ordered Ga0.5Al0.5BN2 (space group P3m1)
functional: PET-MAD-S 1.6 (machine-learned potential)
Voigt–Reuss–Hill shear modulus: 153.8 GPa
E_VRH: 385.4 GPa
elastic constant C11: 446.8 GPa
elastic constant C12: 179.5 GPa
elastic constant C13: 93.11 GPa
elastic constant C33: 739.9 GPa

LaTiPb (space group P63/mmc)
functional: MACE-MPA-0 (machine-learned potential)
elastic constant C44: 34.19 GPa
Poisson's ratio (Voigt–Reuss–Hill average): 0.266
longitudinal wave speed c_L in a polycrystal: 3.280 km s⁻¹
shear sound speed (polycrystalline): 1.851 km s⁻¹
θ_D^el: 207.4 K

InMnF4 (space group P-43m)
functional: DFT-PBEsol
maximum local spin moment: 4.203 Bohr magnetons

Ca2CrGaO5 (space group Ima2)
functional: PBE+U
formation energy per atom: -2.81 eV/atom

Ga3P2As (space group P3m1)
functional: DFT-PBE
average volume per atom: 21.8 Å³ per atom

ordered Ge0.5Si0.5O2 (space group Cmmm), +2.4% uniaxial strain along [100]
functional: DFT-r2SCAN
remark: without LO-TO splitting
highest phonon wavenumber at q = 0 (without LO–TO splitting): 888 cm-1

ThGeTe (space group I4/mmm)
functional: DFT-r2SCAN
remark: without LO-TO splitting
highest phonon wavenumber at q = 0 (without LO–TO splitting): 189 cm-1

Ba5Ge3H (space group I4/mcm)
functional: DFT-r2SCAN
remark: doubtful: it includes the strain energy of another functional's geometry
formation energy per atom: -0.65 eV/atom

h-boron nitride (space group P6_3/mmc)
functional: DFT (LDA)
average volume per atom: 8.7 Å³ per atom
lab value: volume 9.04 Å³/atom (diffraction)

PbSrSn2O6 (space group Fm-3m)
functional: DFT-PBE
formation energy per atom: -1.74 eV/atom

VPtS2Se2 (space group P2/m)
functional: r2SCAN+rVV10
remark: doubtful: it includes the strain energy of another functional's geometry
formation energy per atom: -0.64 eV/atom

Mo2Al3 (space group I4/mmm)
functional: PET-MAD-S 1.6 (machine-learned potential)
remark: without LO-TO splitting
highest phonon wavenumber at q = 0 (without LO–TO splitting): 373 cm-1

cesium silver antimony chloride double perovskite
functional: DFT-PBEsol
formation energy per atom: -1.34 eV/atom

FePt2Cu (space group Pmmm), +1% uniaxial strain along [010]
functional: DFT-PBE
magnetic moment per atom: 0.00 μB per atom

NbW3S7Se (space group P3m1)
functional: PBE+D3(BJ)
D(E) averaged from about 0.4 eV below to about 0.4 eV above E_F: 0.191 states/eV per atom

ordered InSe0.75S0.25 (space group Pm-3m), -1.5% uniaxial strain along [111]
functional: DFT-r2SCAN
lowest ω_opt(Γ) (< 0 if imaginary): 23.59 cm-1